How well do first-principles methods describe NH4AlF4 (P42/mbc)?

Volume. Calculations give 7.93 Å³/atom with r2SCAN+rVV10. Measurements give 8.12 Å³/atom (diffraction).